Benchmark for trirutile V2WO6

Néel temperature. Calculations give 143 K with r2SCAN+U. Experiment gives 117 K (trirutile).

Density. Calculations give 6.68 g/cm³ with PBE, 6.65 g/cm³ with r2SCAN+U+rVV10, 6.88 g/cm³ with PBEsol, 6.69 g/cm³ with r2SCAN, 6.75 g/cm³ with r2SCAN+rVV10, 6.66 g/cm³ with HSE06 and 6.61 g/cm³ with r2SCAN+U. Experiment gives 6.64 g/cm³ (trirutile, powder, X-ray density).

Lattice constant c. Calculations give 8.865 Å with r2SCAN, 9.214 Å with PBE+U and 8.581 Å with PBEsol. Measurements give 8.912 Å (trirutile, X-ray powder diffraction), 8.899 Å (295 K, powder X-ray diffraction), 8.896 Å (diffraction) and 8.886 Å (diffraction).

Volume. Calculations give 11.26 Å³/atom with PBE+U, 10.44 Å³/atom with r2SCAN+rVV10, 10.52 Å³/atom with r2SCAN, 11.31 Å³/atom with MACE-MPA-0 (machine-learned potential), 10.57 Å³/atom with HSE06, 10.58 Å³/atom with r2SCAN+U+rVV10, 10.55 Å³/atom with PBE, 10.24 Å³/atom with PBEsol, 10.66 Å³/atom with r2SCAN+U and 11.24 Å³/atom with PET-OMat-S (machine-learned potential). Experiment gives 10.55 Å³/atom (diffraction) and 10.54 Å³/atom (diffraction).

Lattice constant a. Calculations give 4.621 Å with r2SCAN, 4.69 Å with PBE+U and 4.63 Å with PBEsol. In the lab it is 4.621 Å (trirutile) and 4.629 Å (trirutile, X-ray powder diffraction).